DFT results

With GGA-PBE, we obtain for BAlSb2 (R3m) a mass density of 4.838 g cm⁻³, a mean nearest-neighbour (NN) spacing of 2.405 Å, a lattice parameter a of 4.048 Å, a length of lattice vector c of 20.41 Å and an average distance from the B site to its 4 nearest neighbors of 2.405 Å.

With PET-OMat-S (machine-learned potential), we obtain for V₃Mo₂N₅ (R3̄m, no. 166) a modulus of rigidity (Hill average) of 97.92 GPa, a Hill Young's modulus E_H of 264.1 GPa, an elastic constant C11 of 418.2 GPa, an elastic constant C12 of 194.0 GPa, an elastic constant C13 of 254.8 GPa and an elastic constant C33 of 368.8 GPa.

Calculations on TiSiC2 (P3m1) with r²SCAN yield a hole conductivity effective mass (directional harmonic mean) of 0.670 m₀.

Calculations on orthorhombic tridymite (SiO2) (C2221) (+2.25% shear strain between [001] and [010]) with GGA-PBE yield an E_strain of 0.856 meV per atom and a stress in shear of 0.770 GPa.

With PBEsol+D3(BJ), we obtain for a free-standing 2D crystal of Ga₄TeSeS₂ (+1% biaxial strain in its plane) an effective mass of electrons of 0.19 m₀.

With AM05, we obtain for WMoO6 (P4cc) (+1.5% uniaxial strain along [001]) (remark: doubtful) a hole conductivity effective mass (directional harmonic mean) of 1.810 m₀.

Calculations on BaYAgCuO₅ (P4mm, no. 99) (+0.5% biaxial strain in the (001) plane) with GGA-PBE yield a lattice parameter a of 3.995 Å, a length of lattice vector c of 7.913 Å, a mass density of 6.281 g cm⁻³, a mean nearest-neighbour (NN) spacing of 2.165 Å, a shortest Y–neighbor distance in the first coordination shell of 2.430 Å and a first-shell Y bond distance (max.) of 2.435 Å.

Calculations on Rb₂TaNbS₆ (Fm3̄m, no. 225) (on the lattice of K2TaNbS6) with GGA-PBE yield a mean nearest-neighbour (NN) spacing of 2.633 Å and an average distance from the Rb site to its 12 nearest neighbors of 3.442 Å.

With GGA-PBEsol, we obtain for KNbSe₃ (R3m, no. 160) (remark: without LO-TO splitting) a highest-frequency Γ mode without LO–TO splitting of 257 1/cm.

Calculations on Zn2MnSi (Fm-3m) (at 12 GPa) with GGA-PBEsol (remark: doubtful) yield a density of states N(E) averaged over approximately E_F ± 0.2 eV of 0.822 states/eV per atom and an average Fermi velocity of 4.261 10⁵ m/s.

With GGA-PBEsol, we obtain for γ-Li₂BeSiO₄ a V/N of 9.1 Å³ per atom. In experiments on Li2BeSiO4 (Pc), the volume is 8.88 Å³/atom (diffraction).

Calculations on In₂PtBi₂ (C2/c, no. 15) (+3.6% biaxial strain in the (001) plane, other dimensions held) with GGA-PBE yield a mean nearest-neighbour (NN) spacing of 2.906 Å, a shortest Bi–neighbor distance in the first coordination shell of 2.964 Å and a first-shell Bi bond distance (max.) of 2.993 Å.